Simulation summary

Experiment gives unstrained IrSn (P63/mmc) a volume of 19.05 Å³/atom (diffraction). At the BEEF-vdW level, NiAs-type IrSn (space group P63/mmc) (-1.5% biaxial strain in the (11-20) plane) shows an average volume per atom of 20.0 Å³/atom.
At the DFT (PBEsol) level, ZnIn2GeO6 (space group R3) (-2.4% uniaxial strain along [0001]) shows an average volume per atom of 11.0 Å³/atom.
At the rev-vdW-DF2 level, orthorhombic WMoSe4 (space group Amm2) shows an average volume per atom of 20.6 Å³/atom.
Measurements on InI (Cmcm) find a volume of 37.20 Å³/atom (diffraction). At the DFT (LDA) level, cubic InI (space group Fm-3m) shows an average volume per atom of 37.8 Å³/atom.
At the DFT (r2SCAN) level, hexagonal Li2Ba2SbBi (space group P-6m2) shows an average volume per atom of 32.8 Å³/atom.
Experimentally, MnO (Fm-3m) at ambient pressure has a volume of 10.99 Å³/atom (diffraction). At the DFT (PBEsol) level, monoclinic MnO (space group Cm) (at a pressure of 2 GPa) shows an average volume per atom of 11.8 Å³/atom.
According to r²SCAN-L, tetragonal CaLiSeF (space group P4/nmm) has an average volume per atom of 16.8 Å³/atom.
According to rVV10, trigonal GeBi2Sb2Se7 (space group P-3m1) has an average volume per atom of 28.2 Å³/atom.
According to optPBE-vdW, rhombohedral In2Ga5PSb6 (space group R3m) (at a pressure of 1 GPa) has an average volume per atom of 30.2 Å³/atom.
At the SevenNet-l3i5 (machine-learned potential) level, tetragonal Lu2NBi (space group P4/nmm) shows an average volume per atom of 21.9 Å³/atom.
According to PET-OMat-S (machine-learned potential), trigonal CaLaPd2As2 (space group P-3m1) has an average volume per atom of 22.3 Å³/atom.
According to PET-OMat-S (machine-learned potential), orthorhombic La4RhAg3 (space group Pmm2) has an average volume per atom of 27.8 Å³/atom.
According to DFT (PBEsol), monoclinic Ta2TiO6 (space group C2/m) (C2/m-ordered, unlike-pair fraction 67%) (remark: doubtful) has an average volume per atom of 11.3 Å³/atom.
According to PET-MAD-S 1.6 (machine-learned potential), Rb2NaNF6 (space group Fm-3m) has an average volume per atom of 13.9 Å³/atom.
According to DFT (PBEsol), rhombohedral Ta3WS6 (space group R3) (uniaxially strained by +1.6% along [11-20]) has an average volume per atom of 17.2 Å³/atom.
Measurements on MgCuSb (F-43m) find a volume of 19.55 Å³/atom (diffraction). According to PET-OMat-S (machine-learned potential), half-Heusler MgCuSb (space group F-43m) has an average volume per atom of 20.2 Å³/atom.
According to DFT (r2SCAN), monoclinic HfTi3Se8 (space group C2/m) has an average volume per atom of 22.7 Å³/atom.
At the PET-OMAD-S (machine-learned potential) level, monoclinic InAlS2 (space group Cm) shows an average volume per atom of 23.5 Å³/atom.
At the HSE06+D3 level, monoclinic YAlCl6 (space group C2) ((001) plane strained biaxially by +1%) shows an average volume per atom of 27.5 Å³/atom.
At the PET-OMat-S (machine-learned potential) level, orthorhombic Ni5Cu2Au2 (space group Immm) ((001) plane strained biaxially by +2%) shows an average volume per atom of 12.9 Å³/atom.
At the optB88-vdW level, InSeCl (space group P3m1) shows an average volume per atom of 27.0 Å³/atom.
At the hybrid DFT (HSE06) level, Ta4B3P (space group R-3m) shows an average volume per atom of 13.0 Å³/atom.
According to DFT (r2SCAN), orthorhombic HfZrCuAgSn4 (space group Pmm2) has an average volume per atom of 20.7 Å³/atom.
At the rev-vdW-DF2 level, ZrTiSe2Te2 (space group P3m1) (at 3 GPa) shows an average volume per atom of 24.0 Å³/atom.